First-principles data

formula & space group & case & theory & remark & result & experiment \\
\hline
α-NiMoO$_{4}$ & - & substitutional platinum on the nickel site (PtNi) (site 2 of 2), 1 in 4 & r2SCAN+rVV10 & - & ΔE$_{sub}$ 3.7 eV & - \\
Hf$_{2}$Al & I4/mcm, tetragonal & substitutional silicon on the aluminum site (SiAl), 12.5% Si & DFT (r2SCAN) & - & lattice parameter a 6.770 Å; unit-cell edge length c 5.238 Å; average bond length at the dopant site (10 nearest neighbors) 2.802 Å; change in average atomic volume -1.087 % & - \\
zircon LuVO$_{4}$ & - & substitutional tungsten on the lutetium site (W$_{\mathrm{Lu}}$), 25% W & PBEsol+SOC & - & cell spin magnetic moment 1 μ_B; max. atomic spin moment m$_{s}$ 1.325 μ_B; highest atom-resolved orbital moment m$_{L}$ in absolute value 0.107 μ_B & - \\
MnFe5Ni4 & Pmmm & - & DFT (r2SCAN) & doubtful & compression modulus 173 GPa & - \\
GaBPAs & R3m, rhombohedral & substitutional tin on the gallium site (SnGa), under -1.2% of biaxial strain in the (0001) plane (on the ordered crystal's own axes), 1 in 7 & WC & doubtful: it includes the strain energy of another functional's geometry & ΔE$_{sub}$ 1.7 eV & - \\
Cs$_{2}$NH$_{5}$ & Cm, monoclinic & - & TASK & - & computed E$_{gap}$ 5.3 eV & - \\
TaPd9Sb2 & P4/mmm & Zn substituting for Pd (site 1 of 4), 5.56% Zn & r2SCAN+SOC & - & density of states N(E) averaged over approximately E$_{F}$ ± 0.4 eV 0.567 states/eV per atom & - \\
AgGaS2 & P3m1 & - & DFT-PBEsol & - & cell volume per atom 18 Å3/atom & AgGaS2 (I-42d): volume 21.15 Å³/atom (diffraction) \\
PdAg(11-20) surface & P-6m2, hexagonal & 7.0 Å film & PET-MAD-S 1.6 (machine-learned potential) & - & surface energy σ 1.4 J m⁻² & - \\
Pd2Sn2Te7Se & P1 & - & DFT (r2SCAN) & doubtful: it includes the strain energy of another functional's geometry & alloy formation enthalpy from the P21/c parent compounds PdSnSe$_{4}$ and PdSnTe$_{4}$ 4.429 meV/atom & - \\
Pd6CuAl2 & Fmmm & (001) surface, 12.1 Å film & HSE03 & - & vacuum work function 4.7 eV & - \\
MgMnTeO$_{6}$ & P312, trigonal & neutral interstitial tellurium (Te$_{\mathrm{i}}$), 27-atom cell & optB88-vdW & not the ground state & cell spin magnetic moment 6.999 μ_B; max. atomic spin moment m$_{s}$ 2.388 μ_B & - \\
FeCo6Ga3 & P21/m & - & SevenNet-l3i5 (machine-learned potential) & - & formation energy per atom -0.2 eV atom⁻¹ & - \\
Y$_{3}$Cu$_{4}$Si$_{3}$Ge & Imm2, orthorhombic & - & SevenNet-0 (machine-learned potential) & - & cell volume per atom 17 Å3/atom & - \\
LaAuS$_{2}$ & Pbcm, orthorhombic & neutral interstitial sulfur (S$_{\mathrm{i}}$), 32-atom cell, from the pure elements & MACE-MPA-0 (machine-learned potential) & - & E$_{f}$ 1.2 eV & - \\
Hf$_{2}$Ta$_{3}$Ge$_{4}$ & P2$_{1}$/c, monoclinic & neutral germanium-on-tantalum antisite defect (GeTa) (14-fold site), 36-atom cell, from the pure elements & DFT-PBEsol & - & E$_{f}$ 3.6 eV & - \\
CoPtNi$_{6}$ & P-6m2, hexagonal & neutral nickel-site vacancy (VNi) (site 1 of 2), 24-atom cell & hybrid DFT (HSE06) & doubtful: the cells may be in different spin or electronic states, so their differences needn't come from the stated change & density of states N(E) averaged over approximately E$_{F}$ ± 0.4 eV 0.337 states/eV per atom; spin polarization ratio near the Fermi energy -35.19 %; cell spin magnetic moment 21.69 μ_B; max. atomic spin moment m$_{s}$ 2.264 μ_B & - \\
Ca2Ir4Ga3Al & P-4m2 & In substituting for Ga (4-fold site), 1 in 12 & DFT (r2SCAN) & - & lattice parameter a 4.226 Å; unit-cell edge length c 10.24 Å; average bond length at the dopant site (4 nearest neighbors) 2.636 Å; change in average atomic volume 1.019 % & - \\
CoCuAl$_{2}$(110) surface & Fm-3m, cubic & 6.1 Å film & MVS & - & vacuum work function 4.7 eV & - \\
ordered MgSe$_{0.5}$Te$_{0.5}$ & Cm, monoclinic & substitutional antimony on the selenium site (SbSe) (site 2 of 2), 1 in 12 & r2SCAN+rVV10 & doubtful: it includes the strain energy of another functional's geometry & ΔE$_{sub}$ 3.3 eV & - \\
ordered ZnIn$_{1.5}$Al$_{0.5}$O$_{4}$ & R-3m, rhombohedral & neutral aluminum-on-indium antisite defect (AlIn), 28-atom cell & DFT (r2SCAN) & - & computed largest spacing between adjacent energy levels near the Fermi level 2.308 eV; computed energy gap between occupied and unoccupied states 2.308 eV & - \\
BaCa3Pd & Pm-3m & - & hybrid DFT (HSE06) & - & density of states N(E) averaged over approximately E$_{F}$ ± 0.4 eV 0.735 states/eV per atom & - \\
TeAsCl & P63mc & - & rVV10 & - & direction-averaged hole mass m$_{h}$ (harmonic mean) 0.599 m0; modulus of rigidity (Hill average) 18.48 GPa; Young's modulus E in the Hill approximation 46.95 GPa; C11 70.43 GPa; C12 24.61 GPa & - \\
Co$_{4}$PtNi$_{4}$(110) surface & I4/mmm, tetragonal & 15.9 Å film & EAM (force field) & - & surface energy σ 2.1 J m⁻² & - \\